| crystal | space group | system | theory | remark | result | experiment |
|---|---|---|---|---|---|---|
| ordered Sc0.5Ga0.5N | R-3m, rhombohedral | - | optB88-vdW | - | calculated minimum direct band gap 2.644 eV | - |
| BiO8Sc2Ta | I-4, tetragonal | - | DFT-r2SCAN | - | conduction-band effective mass 1.34 m0 | - |
| AlB3N4 | Amm2, orthorhombic | at 2 GPa | rVV10 | doubtful | reciprocal of the direction-averaged inverse hole effective mass 1.326 m0 | - |
| InN7Sc3Y3 | R3m, rhombohedral | +3% [0001] uniaxial strain | PET-OMat-S (machine-learned potential) | - | E_strain 11.04 meV atom⁻¹; tension-positive uniaxial stress 9.168 GPa | - |
| AlBN2 | P3m1, trigonal | - | rev-vdW-DF2 | - | a-axis length 2.796 Å; unit-cell parameter c 9.435 Å; volumetric mass density 3.422 g/cm³; average nearest-neighbor distance 1.711 Å | - |
| Au2P2Si | Cmcm, orthorhombic | at 3 GPa | DFT-r2SCAN | - | volume 19.1 Å³ per atom | - |
| Al3As2Sb | P3m1, trigonal | - | DFT-PBEsol | - | volume 25.0 Å³ per atom | - |
| zirconia | P42/nmc, tetragonal | -3% (100) biaxial strain | DFT (LDA) | - | calculated minimum direct band gap 3.819 eV | ZrO2 (tetragonal, P42/nmc): smallest direct gap = 5.87 eV (film, nanostructure, 5 nm layers in Al2O3 nanolaminate, Al2O3 absorption subtracted, optical transmission and reflection) |
| WReTe4 | P-6m2 | - | rev-vdW-DF2 | - | N(E) within ~0.2 eV of E_F 0.588 states/eV per atom | - |
| C3Ta2Ti | P-3m1, trigonal | - | rev-vdW-DF2 | - | N(E) within ~0.2 eV of E_F 0.312 states/eV per atom | - |
| RuIr | P-6m2 | -3% biaxial strain in the (0001) plane | r²SCAN+rVV10 | - | N(E) within ~0.2 eV of E_F 0.864 states/eV per atom; Fermi velocity averaged over the Fermi surface 6.103 10⁵ m/s; E_strain 68.05 meV atom⁻¹; avg. in-plane stress (+ = tension) -28.05 GPa | - |
| Ag2CuIn3Sn2 | Pm | - | TPSS | doubtful: it includes the strain energy of another functional's geometry | formation enthalpy 0.06 eV/atom | - |
| zinc-blende Sn0.5Ge0.5 | - | - | DFT-PBEsol | without LO-TO splitting | highest phonon wavenumber at q = 0 (without LO–TO splitting) 228 cm-1 | - |
| titanium orthosilicate | P-6m2, hexagonal | +3% [1-100] uniaxial strain, lateral dimensions fixed | DFT (LDA) | doubtful | reciprocal of the direction-averaged inverse hole effective mass 1.701 m0 | - |
| BCo8N | P-42m, tetragonal | - | PET-OMat-S (machine-learned potential) | without LO-TO splitting | highest phonon wavenumber at q = 0 (without LO–TO splitting) 636 cm-1 | - |
| SnGeSeTe | Pmn21 | +3% biaxial strain in the (010) plane | rev-vdW-DF2 | - | calculated band-gap energy 0.58 eV | - |
| Mg4NbO8Sc | I-4, tetragonal | - | SevenNet-l3i5 (machine-learned potential) | - | G_H 29.04 GPa; E_VRH 78.08 GPa; elastic stiffness constant C11 105.3 GPa; elastic stiffness constant C12 71.89 GPa; elastic stiffness constant C13 71.99 GPa; elastic stiffness constant C33 110.6 GPa | - |
| TiVS2Te2 | P3m1 | - | PBE+D3(BJ) | - | volume 21.0 Å³ per atom | - |
| ordered Ta0.5Nb0.5Co2 | P-3m1, trigonal | (0001) biaxial strain, ε_∥ = +2%, ε_⊥ = 0 | MACE-MPA-0 (machine-learned potential) | - | E_strain 14.95 meV atom⁻¹; avg. in-plane stress (+ = tension) 8.921 GPa | - |
| ordered HgSe0.5Te0.5 | P-4m2, tetragonal | -4.5% [001] uniaxial strain, lateral dimensions fixed | AM05 | - | calculated band-gap energy 0.00 eV | - |
| Fe3MnNi5Pt3 | Pmmm, orthorhombic | - | DFT-PBEsol | - | volume 12.1 Å³ per atom | - |
| germanium nitride | I-43d, cubic | - | DFT (LDA) | - | calculated band-gap energy 1.59 eV | - |
| PbGe3 | P3m1 | - | SevenNet-l3i5 (machine-learned potential) | - | B_0 49 GPa | - |
| wurtzite cadmium sulfide | - | - | DFT-r2SCAN | - | volume 25.5 Å³ per atom | volume = 25.12 Å³/atom (diffraction) |
| Mo4TiN5 | R-3m | on the lattice of Zr4TiN5 | DFT-PBEsol | - | average nearest-neighbor distance 2.197 Å; average of the 6 shortest interatomic distances from the Mo site 2.256 Å | - |
| Ni | Fm-3m | at 6 GPa | SevenNet-0 (machine-learned potential) | - | volume 10.5 Å³ per atom | Ni (Fm-3m) at ambient pressure: volume = 10.94 Å³/atom (293 K, diffraction) |
| ordered Ta0.4Nb0.6C | R-3m, rhombohedral | +0.5% (0001) biaxial strain | PET-OMat-S (machine-learned potential) | - | E_strain 0.862 meV atom⁻¹; avg. in-plane stress (+ = tension) 2.427 GPa | - |
| B18BaGd2 | P4/mmm, tetragonal | - | PBE+U | - | volume 10.3 Å³ per atom | - |
| wurtzite cadmium telluride | P63mc, hexagonal | - | DFT-r2SCAN | - | softest optical mode frequency at q = 0 (negative if unstable) 28.34 cm-1 | - |
| Ba3O9TaTi2 | P4/mmm, tetragonal | -4.5% [100] uniaxial strain | DFT-r2SCAN | doubtful | N(E) within ~0.4 eV of E_F 0.165 states/eV per atom; spin polarization near the Fermi level 38.26 % | - |
| cubic germanium selenide | - | - | rVV10 | - | B_0 57 GPa | GeSe (Pnma): bulk modulus = 37.9 GPa |
| fcc gold | - | - | DFT-PBE | - | B_0 141 GPa | bulk modulus = 171 GPa (fcc, 298 K, from elastic constants) |